- trigonal Mg3Te2Br2 (P-3m1, No. 164): r²SCAN+rVV10 cell volume per atom 30.9 Å³/atom
- BeI2 (Pna21): r²SCAN cell volume per atom 66.8 Å³/atom; vs experiment: BeI2 (Ibam): volume = 34.29 Å³/atom (diffraction)
- Ag6NiGe2O6 (P-31m): r²SCAN cell volume per atom 13.0 Å³/atom
- cubic PtOsMo6 (Pm-3, No. 200): r²SCAN cell volume per atom 15.4 Å³/atom
- rhombohedral Cr12GaN6 (R-3, No. 148), no spin: r²SCAN cell volume per atom 9.6 Å³/atom
- rhombohedral ZnBaOSe (R3m, No. 160): rev-vdW-DF2 cell volume per atom 23.3 Å³/atom
- rhombohedral Pb2Ta2CS2 (R-3m, No. 166): vdW-DF3-opt2 cell volume per atom 20.1 Å³/atom
- tetragonal Ag2SrSiTe4 (I-42m, No. 121): r²SCAN+rVV10 cell volume per atom 30.2 Å³/atom